Calculated properties

## ordered ZnS$_{0.5}$Se$_{0.5}$ (space group P$\bar{4}$m2)
r2SCAN meta-GGA results
calculated E$_g$^dir: 2.022 eV

## AlB$_2$P$_3$ (space group P3m1), under uniaxial strain of +0.5% in the [0001] direction
DFT (PBEsol) results
remark: doubtful: the gap is so narrow that the bands may be crossed or inverted
calculated E$_g$^dir: 1.355 eV

## WSeTe, ultrathin sheet, +1% uniaxial strain along the shortest lattice vector
HSE06@PBE results
calculated E$_g$^dir: 1.834 eV

## Cu2WS4, sheet, +2% biaxial strain in its plane
HSE06 hybrid DFT results
calculated E$_g$^dir: 2.711 eV

## HgBr2 (space group P42/nmc), -3% biaxial strain in the (001) plane, other dimensions held
TASK results
calculated E$_g$^dir: 2.434 eV
expt.: unstrained HgBr2 (Cmc21): band gap = 3.6 eV (diffuse reflectance)

## rocksalt lead selenide (space group Fm$\bar{3}$m), (111)-plane biaxial strain: +1%
DFT (PBEsol) results
remark: doubtful: the gap is so narrow that the bands may be crossed or inverted
calculated E$_g$^dir: 0.163 eV
expt.: unstrained PbSe (rocksalt, Fm-3m): smallest direct gap = 0.29 eV (300 K, direct)

## beta-hafnium molybdate, (001)-plane biaxial strain: +1%
DFT (PBEsol) results
calculated E$_g$^dir: 2.950 eV

## LaKO$_2$ (lanthanum potassium oxide) (space group P6$_3$/mmc), P = 0.5 GPa
HSE06@PBE results
calculated E$_g$^dir: 2.772 eV

## ordered Mg$_{0.75}$Cd$_{0.125}$Zn$_{0.125}$O (space group P4/mmm), under uniaxial strain of +2% in the [001] direction
HSE06 hybrid DFT results
calculated E$_g$^dir: 4.910 eV

## ordered Ge$_{0.75}$Si$_{0.25}$ (space group P$\bar{3}$m1)
B3LYP results
calculated E$_g$^dir: 1.457 eV

## ordered AlP$_{0.5}$As$_{0.5}$ (space group R3m), uniaxial strain ∥ [0001]: +3%, transverse dimensions constant
DFT (PBEsol) results
calculated E$_g$^dir: 1.973 eV

## YSc2GaN4 (space group C2/m)
PBE0 results
calculated E$_g$^dir: 2.917 eV

## ordered In$_{0.75}$Ga$_{0.25}$As (space group R3m), (0001) plane strained biaxially by +1.6%, remaining dimensions unchanged
HSE06 hybrid DFT results
calculated E$_g$^dir: 0.239 eV
expt.: unstrained In0.75Ga0.25As (alloy, F-43m): band gap = 0.57 eV (12 K, band-to-band photoluminescence peak)

## SnPbSSe, ultrathin sheet
HSE06@PBE results
calculated E$_g$^dir: 1.166 eV

## Cs2SnI6 (space group Fm-3m)
HSEsol results
calculated E$_g$^dir: 0.653 eV

## K$_4$ZnAsP (space group R3m), under uniaxial strain of +1.5% in the [11$\bar{2}$0] direction
PBE0@PBE results
calculated E$_g$^dir: 2.157 eV

## ilmenite CoSnO3 (space group R-3), on the lattice of MnSnO3
PBEsol+U results
calculated E$_g$^dir: 1.101 eV

## ordered MoSe$_{0.75}$S$_{1.25}$ (space group Cm), (100)-plane biaxial strain: -2.4%
DFT-LDA results
calculated E$_g$^dir: 1.269 eV

## Al6P5As (space group P3m1), at 3 GPa
HSE06@PBE results
calculated E$_g$^dir: 2.987 eV

## ordered Ta$_{1.5}$Nb$_{0.5}$O$_5$ (space group Pm), under uniaxial strain of +0.5% in the [010] direction
DFT (PBEsol) results
calculated E$_g$^dir: 2.155 eV

## wurtzite Si$_{0.5}$Ge$_{0.5}$ (space group P6$_3$mc), under uniaxial strain of -1.5% in the [11$\bar{2}$0] direction
HSE06 hybrid DFT results
calculated E$_g$^dir: 1.046 eV

## ordered Ga$_{0.2}$Al$_{0.8}$P$_{0.8}$As$_{0.2}$ (space group R3m), P = 4 GPa
HSE06+D3(BJ) results
calculated E$_g$^dir: 2.921 eV

## Hf$_2$TiSiO$_8$ (space group I$\bar{4}$m2), uniaxial strain ∥ [110]: +2.4%, transverse dimensions constant
HSE03 results
calculated E$_g$^dir: 5.214 eV

## SnGeS2 (space group P21/m)
DFT-LDA results
calculated E$_g$^dir: 0.959 eV

## CaC2-type barium peroxide, applied [001]–[100] shear of +1.8%
PBE0@PBE results
calculated E$_g$^dir: 4.745 eV

## ordered Ga$_{0.2}$In$_{0.8}$P (space group Imm2), P = 0.5 GPa
PBE0@PBE results
calculated E$_g$^dir: 2.172 eV
expt.: Ga0.2In0.8P (alloy, F-43m) at ambient pressure: band gap = 1.54 eV (single crystal, 300 K, direct, absorption)

## LiBaF3 (space group Pm-3m)
HSE06@PBE results
calculated E$_g$^dir: 8.896 eV
expt.: optical gap = 10.08 eV (single crystal, VUV absorption edge)

## langasite-type Sr$_3$Al$_3$Si$_2$TaO$_{14}$
DFT (PBE) results
calculated E$_g$^dir: 4.711 eV

## ordered In$_{0.5}$Al$_{0.5}$P (space group R3m)
vdW-DF-cx results
calculated E$_g$^dir: 1.278 eV
expt.: In0.5Al0.5P (alloy, F-43m): smallest direct gap = 2.61 eV (film, 6e+17 carriers per cm³, p-type cladding layer in laser structure, photoreflectance)

## beta-silicon nitride
HSE06 hybrid DFT results
calculated E$_g$^dir: 5.936 eV
expt.: Si3N4 (c (cubic), Fd-3m): band gap = 4.8 eV

## Y$_2$HfTiO$_7$ (yttrium hafnium titanium oxide) (space group Cm), (010)-plane biaxial strain: -2%
LDA+U results
calculated E$_g$^dir: 4.433 eV

## ordered Sc$_{0.5}$Ga$_{0.5}$N (space group Pna2$_1$)
mBJ results
calculated E$_g$^dir: 4.251 eV